Computed values

| crystal | symmetry | system | method | remark | result | experimental value |
|---|---|---|---|---|---|---|
| Sc4C3 | No. 220 | - | the RPA on formation and cohesion (on r2SCAN's orbitals) | - | random-phase-approximation (RPA) formation energy -0.64 eV/atom; RPA cohesive energy 5.94 eV/atom | - |
| Mg6Bi3As | No. 148 | - | HSE06 with spin-orbit coupling | - | HSE06+SOC band gap 0.37 eV; HSE06 spin-splitting energy ΔE at the VBM 0.000 meV; HSE06 linear spin-splitting constant α_VBM 0.00 eV Å; Rashba contribution to the spin texture at the valence band edge (HSE06) 0.00 %; HSE06 spin splitting at the conduction band minimum 0.000 meV; HSE06 linear spin-splitting constant α_CBM 0.00 eV Å | - |
| rock-salt LaSb | Fm-3m | - | r2SCAN+rVV10 | - | modulus of rigidity 34 GPa; Young's modulus 85 GPa | - |
| Na2CuNiF6 | No. 14 | - | r2SCAN meta-GGA | - | bulk modulus B0 76 GPa | - |
| WReC2 | No. 187 | - | the RPA on the bulk modulus (on r2SCAN's orbitals) | - | bulk modulus in the random-phase approximation 411 GPa | - |
| orthorhombic MgGeN2 | - | - | HSE06 hybrid DFT | - | computed minimum direct energy gap 4.18 eV; computed energy gap including spin-orbit interaction 4.18 eV | MgGeN2 (Pna21): band gap = 4.28 eV (film, optical transmittance) |
| AlTaWO7 | No. 1 | - | r2SCAN+rVV10 | - | computed energy gap 2.46 eV | - |
| TaF5 | No. 87 | spin-unpolarized | r2SCAN meta-GGA | - | formation energy from the elements -3.40 eV/atom | TaF5 (C2/m): formation enthalpy = -1905 kJ/mol, or -3.2907 eV/atom (298 K) |
| ZnNiO2 | No. 12 | - | r2SCAN+U | - | bulk modulus B0 202 GPa | - |
| CuPI5 | No. 4 | - | HSE06+D3 | - | density 5.18 g/cm³ | - |
| Sr3VO6 | No. 36 | - | r2SCAN meta-GGA | - | bulk modulus B0 63 GPa | - |
| In3As5F12 | Cc | - | r2SCAN+rVV10 | - | bulk modulus B0 55 GPa | - |
| La2SnO5 | No. 62 | - | r2SCAN+rVV10 | - | volume per atom 16.2 Å3/atom | - |
| Co2GeS4 | No. 121 | double counting: following, bands: pbesol, kelvin: 600 | PBEsol+DMFT at 600 K | - | magnetic-ion contribution to the states at the poorer edge of the DMFT gap (0 if there is no gap or a wide band sets it) 62 % | - |
| (110)-oriented HTB-FeF3 surface | No. 63 | - | r2SCAN+U | may be polar | surface energy per unit area 1.20 J/m^2 | - |
| GeRuSiO6 | No. 4 | - | r2SCAN meta-GGA | - | density 5.00 g/cm³; energy relative to competing phases 67 meV atom⁻¹; total DOS at the Fermi energy 0.09 per eV per atom | - |